{"compound": "LiNbO3-type ZnGeO3", "system": "-1% biaxial strain in the (0001) plane", "method": "PET-MAD-S 1.6 (machine-learned potential)", "volume [Å³ per atom]": 9.4}
{"compound": "Na3AsS4", "space_group": "No. 217", "method": "PBEsol+D3", "volume [Å³ per atom]": 20.8}
{"compound": "PbSbAsO6", "space_group": "No. 163", "method": "DFT (LDA)", "volume [Å³ per atom]": 13.3}
{"compound": "Sc2ZrAs2Se2", "space_group": "No. 47", "system": "+4.5% biaxial strain in the (010) plane", "method": "PET-OMat-S (machine-learned potential)", "volume [Å³ per atom]": 24.6}
{"compound": "LaInO3", "space_group": "No. 167", "system": "+2% uniaxial strain along [0001]", "lab value": "unstrained LaInO3 (Pnma): volume 13.97 Å³/atom (295 K, diffraction)", "method": "DFT-PBE", "volume [Å³ per atom]": 14.8}
{"compound": "WMo3S2Se6", "space_group": "No. 8", "system": "-4.5% biaxial strain in the (100) plane", "method": "PET-MAD-S 1.6+D3(BJ) (machine-learned potential)", "volume [Å³ per atom]": 18.7}
{"compound": "WReSe2Te2", "space_group": "No. 156", "method": "rVV10", "volume [Å³ per atom]": 24.0}
{"compound": "Co2Ni3Cu3", "space_group": "No. 99", "system": "+2% biaxial strain in the (110) plane", "method": "EAM (force field)", "volume [Å³ per atom]": 11.5}
{"compound": "Hf4Al2CN", "space_group": "P-3m1", "system": "+0.5% biaxial strain in the (0001) plane", "method": "DFT (LDA)", "volume [Å³ per atom]": 15.5}
{"compound": "SnGeO4", "space_group": "No. 65", "system": "at 2.5 GPa", "method": "rigid-ion Morse (force field)", "volume [Å³ per atom]": 10.5}
{"compound": "CrMnO4", "space_group": "No. 65", "system": "at 5 GPa", "lab value": "CrMnO4 (Cmcm) at ambient pressure: volume 12.84 Å³/atom (298 K, diffraction)", "method": "PET-OMat-S (machine-learned potential)", "volume [Å³ per atom]": 9.6}
{"compound": "Cs2AuMnCl6", "space_group": "No. 164", "system": "at 4 GPa", "method": "PET-OMat-S (machine-learned potential)", "volume [Å³ per atom]": 25.2}
{"compound": "HfTa5N6", "space_group": "P-6m2", "method": "MACE-MPA-0 (machine-learned potential)", "volume [Å³ per atom]": 10.9}
{"compound": "wurtzite InP", "lab value": "InP (F-43m): volume 25.41 Å³/atom (diffraction)", "method": "GFN1-xTB (tight binding)", "volume [Å³ per atom]": 26.7}
{"compound": "Zn3SSeTe", "space_group": "P3m1", "system": "-3% biaxial strain in the (11-20) plane", "method": "DFT-PBE", "volume [Å³ per atom]": 23.4}
{"compound": "Mg2GeHgO4", "space_group": "No. 160", "method": "PBE+D3(BJ)", "volume [Å³ per atom]": 12.5}
{"compound": "PdGeAs", "space_group": "No. 216", "method": "DFT-r2SCAN", "volume [Å³ per atom]": 18.6}
{"compound": "Sn2Ge2SeTe3", "space_group": "No. 8", "system": "-1% uniaxial strain along [001]", "method": "PET-MAD-S 1.6 (machine-learned potential)", "volume [Å³ per atom]": 29.4}
{"compound": "diamond-cubic Ge", "space_group": "Fd-3m", "lab value": "volume 22.64 Å³/atom (298 K, diffraction)", "method": "DFT-r2SCAN", "volume [Å³ per atom]": 22.9}
{"compound": "Ba2Al4AsP3", "space_group": "No. 4", "method": "DFT-PBE", "volume [Å³ per atom]": 25.1}
{"compound": "LaZn2Pt3", "space_group": "No. 65", "system": "+0.8% uniaxial strain along [010]", "method": "PET-OMat-S (machine-learned potential)", "volume [Å³ per atom]": 18.5}
{"compound": "ferroelectric LiNbO3", "space_group": "R3c", "system": "+2.4% biaxial strain in the (10-10) plane", "lab value": "unstrained LiNbO3 (R3c): volume 10.62 Å³/atom (diffraction)", "method": "DFT-PBEsol", "volume [Å³ per atom]": 10.9}
{"compound": "HfMoN2", "space_group": "P-6", "system": "+2% uniaxial strain along [0001]", "method": "DFT-PBE", "volume [Å³ per atom]": 11.9}
{"compound": "SnWO5", "space_group": "No. 8", "system": "+0.75% biaxial strain in the (001) plane", "method": "DFT-PBEsol", "volume [Å³ per atom]": 12.9}